DFT results

PBE run on 4H-SiC, point defect Al_Si (site 2 of 2), sublattice concentration 1/16 finished: lattice parameter along the a axis = 3.107 Å, unit cell dimension c = 10.21 Å, ⟨d⟩ from the doped site to its 4 NNs = 1.988 Å, lattice volume change on a per-atom basis = 1.024 %
MS2 run on keatite (SiO2) finished: theoretical band-gap energy = 6.09 eV [lab value: SiO2 (P3221): optical gap 8.5 eV (the onset of absorption, not the exciton's peak, at 80 K, by optical absorption, on a single crystal)]
PBEsol run on In8AuPd [No. 21] (remark: doubtful: it includes the strain energy of another functional's geometry) finished: energy of mixing ΔE_mix (reference states: AuIn4 and PdIn4, both in space group Ccce) = -0.604 meV/atom
PBE run on Heusler TiRu2Al [Fm-3m] finished: DOS near EF (about ±0.2 eV) = 0.879 states/eV per atom, average band velocity magnitude at EF = 3.416 10⁵ m/s
PBEsol run on Ti2CN [No. 38], point defect v_C^0 (site 2 of 3), supercell size: 24 atoms finished: average outward movement of the atoms coordinating the defect site = 0.081 Å, largest host-atom relaxation distance = 0.094 Å
PBE run on Ga3In2N2As3(100) surface [No. 44], 3.9 Å slab finished: theoretical band-gap energy = 0.00 eV
LDA run on Cu3Si, (100)-oriented film, approximately 7 Å thick finished: electron work function = 4.77 eV
PBE run on Sn3SiGe2O12 [P2] finished: density ρ = 4.091 g/cc, mean nearest-neighbour distance = 1.784 Å, lattice parameter along the a axis = 5.979 Å, unit-cell parameter b = 5.199 Å, unit cell dimension c = 9.424 Å, angle between the a and c axes of the conventional cell = 91.55 °